Computed values

According to DFT-LDA, Ta3NbC4 (Cmmm) has a density of states within about 0.2 eV of the Fermi level of 0.326 states/eV per atom.
At the GGA-PBEsol level, Nb2WCN2 (#156) shows a density of states within about 0.2 eV of the Fermi level of 0.196 states/eV per atom, a Drude plasma energy (mean over directions) of 1.991 eV, a Drude plasma energy (in the basal plane) of 2.283 eV, a Drude plasma energy (along c) of 1.212 eV, a resistivity times mean free path, ρλ (mean over directions) of 37.48 10⁻¹⁶ Ω m² and a resistivity times mean free path, ρλ (in the basal plane) of 28.92 10⁻¹⁶ Ω m².
At the GGA-PBE level, ordered Ta0.5Nb0.5 (#221) (remark: without LO-TO splitting) shows a highest zone-center phonon frequency of 191 cm-1.
At the GGA-PBEsol level, Na4RuIrO6 (C2) (+0.5% uniaxial strain along [100]) shows a lattice constant a of 5.452 Å, a lattice constant b of 9.376 Å, a lattice constant c of 5.572 Å, a density of 5.945 g/cm³, a mean distance to the nearest neighbour of 2.103 Å and a shortest distance from Ir to its first shell of neighbours of 2.047 Å.
According to AM05, Ag2HgSn (#216) has a volume of 20 Å³/atom.
According to GGA-PBE, ordered Ga1.5Al0.5NSb (#8) (remark: doubtful: it includes the strain energy of another functional's geometry) has a formation energy of 0.0 eV/atom.
According to GGA-PBE, ZrSnO4 (C2) (remark: doubtful) has a hole mass (harmonic mean over directions) of 3.546 m_e.
According to revPBE+D3(BJ), CsBaSb4 (#6) (+0.5% biaxial strain in the (100) plane) has a volume of 38 Å³/atom.
According to PBEsol+D3(BJ), ordered In0.25Ga0.75Se (#8) (+1.6% biaxial strain in the (100) plane) has a calculated smallest direct gap of 0.283 eV.
At the r²SCAN level, Li2HfTeO6 (#146) shows a density of 6.573 g/cm³, a mean distance to the nearest neighbour of 1.944 Å, a lattice constant a of 5.140 Å, a lattice constant c of 13.78 Å and a mean distance from the Hf site to its 6 nearest neighbours of 2.067 Å. Experimentally, Li2HfTeO6 (R3) has a = 5.164, c = 13.782 Å (powder XRD).
According to GGA-PBE, pyrite-type magnesium fluoride has a lowest optical phonon at the zone centre (negative if imaginary) of 127.8 cm⁻¹ and a mean electronic relative permittivity of 2.075. When MgF2 (rutile, P42/mnm) is measured, the electronic permittivity is 1.91.
According to GGA-PBE, beta-lead difluoride has a static dielectric constant of 35. When it is measured, the static permittivity is 29.3 (cubic).